Calculated properties

monoclinic ordered Ge0.375Si0.625 [Cm, no. 8], under uniaxial strain of -0.75% in the [100] direction
functional: PBEsol
lattice constant a: 12.83 Å
lattice constant b: 3.908 Å
lattice constant c: 6.758 Å
density: 3.564 g/cm³
mean distance to the nearest neighbour: 2.367 Å
shortest distance from Si to its first shell of neighbours: 2.342 Å

Cr2SnO6 [Aea2]
functional: PBE+U
lattice constant a: 4.859 Å
lattice constant b: 14.64 Å
lattice constant c: 5.106 Å

tetragonal PbSe2Zn [P4mm, no. 99], P = 2 GPa
functional: rVV10
lattice constant a: 5.103 Å
lattice constant c: 3.910 Å
density: 7.021 g/cm³
mean distance to the nearest neighbour: 2.714 Å
mean distance from the Zn site to its 4 nearest neighbours: 2.552 Å

MgY4Co [F-43m]
functional: PBE
lattice constant a: 13.60 Å

orthorhombic AlInMn [Fmmm, no. 69], (010) biaxial strain, ε = -2.4%
functional: PBEsol
lattice constant a: 5.399 Å
lattice constant b: 8.477 Å
lattice constant c: 8.926 Å
density: 6.399 g/cm³
mean distance to the nearest neighbour: 2.558 Å
shortest distance from In to its first shell of neighbours: 2.632 Å

GeBiSbTe4 [I-4m2]
functional: PBE
lattice constant a: 6.181 Å
lattice constant c: 12.15 Å
density: 6.535 g/cm³
mean distance to the nearest neighbour: 3.049 Å

La4MnOS6 [P63mc]
functional: PBE
remark: not the ground state
lattice constant a: 9.512 Å
lattice constant c: 6.874 Å
density: 5.049 g/cm³
mean distance to the nearest neighbour: 2.517 Å
measured: a = 9.477, c = 6.825 Å (diffraction)

AlN, (11-20) biaxial strain, ε = -1.5%
functional: PBE
lattice constant a: 3.101 Å
lattice constant c: 4.941 Å
density: 3.267 g/cm³
mean distance to the nearest neighbour: 1.886 Å
shortest distance from Al to its first shell of neighbours: 1.886 Å
longest distance from Al to its first shell of neighbours: 1.898 Å
measured: unstrained AlN (P63mc): density 3.255 g/cm³ (ceramic, 98-99.8% purity); unstrained AlN (wurtzite, P63mc): a = 3.111 Å

trigonal GeMgN2 [P3m1, no. 156]
functional: PBE
lattice constant a: 3.244 Å
lattice constant c: 5.409 Å
density: 4.209 g/cm³
mean distance to the nearest neighbour: 1.893 Å
shortest distance from N to its first shell of neighbours: 1.774 Å
longest distance from N to its first shell of neighbours: 2.169 Å
measured: GeMgN2 (Pna21): density 4.41 g/cm³ (X-ray density, X-ray powder diffraction)

SnGe [P63mc]
functional: PBE
lattice constant a: 4.375 Å
lattice constant c: 7.193 Å
density: 5.329 g/cm³
mean distance to the nearest neighbour: 2.682 Å

S2W, 2D form
functional: PBE
lattice constant a: 3.187 Å
mean distance to the nearest neighbour: 2.420 Å
height between the outermost atoms: 3.143 Å
shortest distance from W to its first shell of neighbours: 2.420 Å
longest distance from W to its first shell of neighbours: 2.420 Å

rhombohedral ordered Ge0.2Si0.8 [R-3m, no. 166]
functional: PBE
lattice constant a: 3.902 Å
lattice constant c: 47.78 Å
density: 2.925 g/cm³
mean distance to the nearest neighbour: 2.375 Å